Simulation summary

C15H22O2 (space group C2); r²SCAN+rVV10; mean atomic volume 8 A^3/atom
zinc zirconium nitride (ZnZr8N4) (space group I4/m, tetragonal); r2SCAN; mean atomic volume 16 A^3/atom
lanthanum chromium titanium oxide (La3CrTi3O12) (space group P1, triclinic); r²SCAN+U; mean atomic volume 12 A^3/atom
Fe (elemental iron) (space group R-3m, rhombohedral); r2SCAN; mean atomic volume 12 A^3/atom; vs experimental value: Fe (Im-3m): volume = 11.70 Å³/atom (8 K, diffraction)